DFT results

compound; symmetry; system; measured; functional; remark; average volume per atom [Å³/atom]
Pb₅HfC₃Ge₃; P3m1; under 8 GPa pressure; -; PET-OMAD-S (machine-learned potential); -; 20.1
zinc scandium oxide Zn₂Sc₂O₅; P6₃/mmc; biaxially strained by -0.75% in the (112̄0) plane; -; MACE-MPA-0 (machine-learned potential); -; 12.5
Y2CoO4; Cmce; -; -; PBE+U; -; 12.6
titanium palladium germanide TiPdGe; P6̄2m; -; volume = 15.52 Å³/atom (293 K, diffraction); PBEsol; -; 15.2
B₂NSb; P3m1; -; -; SevenNet-0 (machine-learned potential); doubtful: it relaxed to a cell whose proportions differ from the given one's by over 8%; 11.3
tantalum molybdenum carbide Ta₂MoC₃; P3̄m1; -; -; r2SCAN; -; 10.9
Ag2P; P6/mmm; -; -; PBE; -; 17.8
SnSi₂Ge₃; Imm2; [001] axis strained uniaxially by +0.5%; -; PBEsol; -; 23.6
hafnium zirconium cobalt boride HfZrCo₆B; P4mm; -; -; PET-OMat-S (machine-learned potential); -; 12.0
δ-TaN; Fm-3m; -; TaN (P6/mmm): volume = 11.31 Å³/atom (diffraction); PET-OMat-S (machine-learned potential); -; 10.8
ZrMoC2; R-3m; -3.6% uniaxial strain along [0001]; -; optB88-vdW; -; 11.4
ordered Hf₀.₅Zr₀.₅O₂; P4̄m2; -; -; r2SCAN; -; 11.2
ordered Cd₀.₅Zn₀.₅O; Pmc2₁; [100] axis strained uniaxially by +1.5%; -; PBE; -; 14.6
CuInO2; P-6m2; -; CuInO2 (R-3m): volume = 13.60 Å³/atom (diffraction); PBEsol; -; 13.2
Zr-Ti-Co-Pt compound Zr₂Ti₂CoPt; C2/m; biaxially strained by +1% in the (100) plane; -; PBEsol; -; 16.7
lead silicide PbSi; Pm3̄m; -; -; PBE; -; 24.1
CsCl-type NiMn; -; -; volume = 13.23 Å³/atom (diffraction); AM05; -; 11.8
ZrSe2; P-3m1; -; -; PBE+D3(BJ); -; 24.2
Sb₂Te₃ (antimony(III) telluride); R3̄m; under 8 GPa pressure; Sb2Te3 (R-3m) at ambient pressure: volume = 31.24 Å³/atom (diffraction); PET-OMAD-S+D3(BJ) (machine-learned potential); -; 26.1
Ge6STe5; P1; +0.5% biaxial strain in the (001) plane; -; PBEsol; -; 25.2
TiIr3Si3Ge; Pm; -; -; vdW-DF-cx; -; 15.1
Li-Pd-Sn compound LiPd₂Sn; Fm3̄m; -; volume = 15.36 Å³/atom (diffraction); PET-MAD-S 1.6 (machine-learned potential); -; 15.6
AlB₅N₅P; Cm; -; -; GFN1-xTB (tight binding); -; 12.3
antifluorite dicalcium silicide; -; -; -; PBEsol; -; 29.9
titanium molybdenum nitride Ti₂MoN₃; I4/mmm; -; -; PET-OMAD-S (machine-learned potential); -; 9.5
Li2MnN2; P-3m1; -; -; r2SCAN; -; 8.3
SnSi₂O₆; C2; -; -; rigid-ion Morse (force field); -; 14.8
tantalum niobium molybdenum arsenide TaNbMo₂As₄; Pm; biaxially strained by -2.4% in the (001) plane; -; PET-OMat-S (machine-learned potential); -; 16.9
AgReO₄ (silver perrhenate); I4₁/a; -; volume = 14.18 Å³/atom (297 K, diffraction); r2SCAN; -; 13.9
ThCr2Si2-type Ni₂LaAs₂; -; under 1.5 GPa pressure; -; PBE; -; 17.3
scandium gallium carbide ScGa₃C₃; P6̄m2; -; -; r2SCAN; -; 13.9
CaFe2O4; Cmcm; +1% uniaxial strain along [001]; -; rigid-ion Morse (force field); -; 10.4